Calculated properties

When tetragonal Al₅As₄Sb (I-4m2) is calculated with DFT-PBEsol, the shear modulus (Hill average) is 36.54 GPa, the Young's modulus (Hill average) is 92.93 GPa, the elastic constant C11 is 124.2 GPa, the elastic constant C12 is 28.50 GPa and the elastic constant C13 is 51.23 GPa.

When trigonal RbKCd₂As₂ (P-3m1) is calculated with PET-OMAD-S (machine-learned potential), the shear modulus (Hill average) is 17.96 GPa, the Young's modulus (Hill average) is 44.37 GPa, the elastic constant C11 is 83.91 GPa, the elastic constant C12 is 32.57 GPa, the elastic constant C13 is 9.01 GPa and the elastic constant C33 is 28.16 GPa.

When cubic Mo₆CuAl (Pm-3) is calculated with PET-MAD-S 1.6 (machine-learned potential), the shear modulus (Hill average) is 116.7 GPa, the Young's modulus (Hill average) is 291.9 GPa, the elastic constant C11 is 403.3 GPa, the elastic constant C12 is 90.65 GPa, the elastic constant C44 is 95.84 GPa and the Poisson's ratio (Hill average) is 0.250.

We ran PET-MAD-S 1.6+D3(BJ) (machine-learned potential) on orthorhombic Mg₃CdO₄ (Imm2) and found that its shear modulus (Hill average) is 50.86 GPa, its Young's modulus (Hill average) is 135.4 GPa, its Poisson's ratio (Hill average) is 0.331, its longitudinal speed of sound in a polycrystal is 6.828 km/s, its transverse speed of sound in a polycrystal is 3.432 km/s and its elastic Debye temperature is 500.7 K.

When tetragonal Ta₂W₂Co (I4/mmm) is calculated with PET-OMat-S (machine-learned potential) (remark: not the ground state), the shear modulus (Hill average) is 77.76 GPa, the Young's modulus (Hill average) is 210.1 GPa, the elastic constant C11 is 345.4 GPa, the elastic constant C12 is 193.0 GPa, the elastic constant C13 is 174.3 GPa and the elastic constant C33 is 337.4 GPa.

We ran MACE-MPA-0 (machine-learned potential) on orthorhombic Pt₃Zn₅ (Cmmm) and found that its shear modulus (Hill average) is 37.98 GPa, its Young's modulus (Hill average) is 104.5 GPa, its Poisson's ratio (Hill average) is 0.376, its longitudinal speed of sound in a polycrystal is 3.830 km/s, its transverse speed of sound in a polycrystal is 1.709 km/s and its elastic Debye temperature is 235.1 K.

We ran DFT-PBEsol on GaAl3SbAs3 (Pmm2) and found that its shear modulus (Hill average) is 37.22 GPa, its Young's modulus (Hill average) is 94.05 GPa, its highest zone-centre vibration of the computed cell is 365.1 cm⁻¹, its energy of mixing from GaAl3As4 and GaAl3Sb4 in the Pmm2 structure is 10.77 meV/atom, its Poisson's ratio (Hill average) is 0.263 and its Vickers hardness (empirical estimate) is 5.620 GPa.

When K3As (P63/mmc) is calculated with DFT-PBEsol, the shear modulus (Hill average) is 6.88 GPa, the Young's modulus (Hill average) is 17.77 GPa, the elastic constant C11 is 25.40 GPa, the elastic constant C12 is 13.23 GPa, the elastic constant C13 is 4.69 GPa and the elastic constant C33 is 32.30 GPa.

When monoclinic Ta₂VCo₂Mo (C2/m) is calculated with PET-OMat-S (machine-learned potential), the shear modulus (Hill average) is 76.58 GPa, the Young's modulus (Hill average) is 204.4 GPa, the Poisson's ratio (Hill average) is 0.335, the longitudinal speed of sound in a polycrystal is 5.055 km/s, the transverse speed of sound in a polycrystal is 2.520 km/s and the elastic Debye temperature is 346.1 K.

We ran PET-OMAD-S (machine-learned potential) on HgTe (F-43m) and found that its shear modulus (Hill average) is 8.70 GPa, its Young's modulus (Hill average) is 24.23 GPa, its elastic constant C11 is 42.45 GPa, its elastic constant C12 is 34.89 GPa, its elastic constant C44 is 15.05 GPa and its Poisson's ratio (Hill average) is 0.392. In experiments on it, the shear modulus is 14.7 GPa, the Young's modulus is 39.4 GPa (290 K, Hill average from single-crystal stiffnesses), the C11 is 54.1 GPa (300 K), the C12 is 36.6 GPa (cubic), the C44 is 20.4 GPa (single crystal, 290 K) and the Poisson's ratio is 0.344 (isotropic average of measured elastic constants).

When Fe4ZrSi3 (P4/mmm) is calculated with DFT-HSE06, the shear modulus (Hill average) is 155.2 GPa, the Young's modulus (Hill average) is 386.7 GPa, the elastic constant C11 is 457.1 GPa, the elastic constant C12 is 163.2 GPa, the elastic constant C13 is 139.4 GPa and the elastic constant C33 is 487.8 GPa.

When tetragonal Mo₄Cu (I4/m) is calculated with DFT-PBEsol, the shear modulus (Hill average) is 67.70 GPa, the Young's modulus (Hill average) is 186.1 GPa, the elastic constant C11 is 356.1 GPa, the elastic constant C12 is 168.2 GPa, the elastic constant C13 is 202.8 GPa and the elastic constant C33 is 362.1 GPa.

We ran PET-OMAD-S+D3(BJ) (machine-learned potential) on AlInV2O8 (C2/m) and found that its shear modulus (Hill average) is 50.93 GPa, its Young's modulus (Hill average) is 129.5 GPa, its highest zone-centre vibration of the computed cell is 957.1 cm⁻¹, its energy of mixing from InVO4 and AlVO4 in the Cmcm structure is -0.921 meV/atom, its Poisson's ratio (Hill average) is 0.271 and its longitudinal speed of sound in a polycrystal is 6.119 km/s.

We ran rVV10 on CdGa2SnO6 (P-3m1) and found that its shear modulus (Hill average) is 43.12 GPa, its Young's modulus (Hill average) is 113.0 GPa, its elastic constant C11 is 224.4 GPa, its elastic constant C12 is 103.2 GPa, its elastic constant C13 is 80.38 GPa and its elastic constant C33 is 80.75 GPa.

We ran MACE-MPA-0 (machine-learned potential) on monoclinic Mg₄PdAu₃Al₂ (C2) and found that its shear modulus (Hill average) is 28.40 GPa, its Young's modulus (Hill average) is 76.32 GPa, its highest zone-centre vibration of the computed cell is 341.9 cm⁻¹, its energy of mixing from Mg2Pd2Al and Mg2Au2Al in the Immm structure is -10.17 meV/atom, its Poisson's ratio (Hill average) is 0.344 and its longitudinal speed of sound in a polycrystal is 3.987 km/s.

When tetragonal La₂TiNbGe₂ (P-4m2) is calculated with PET-OMat-S (machine-learned potential), the shear modulus (Hill average) is 25.68 GPa, the Young's modulus (Hill average) is 67.74 GPa, the elastic constant C11 is 100.9 GPa, the elastic constant C12 is 69.45 GPa, the elastic constant C13 is 45.66 GPa and the elastic constant C33 is 66.10 GPa.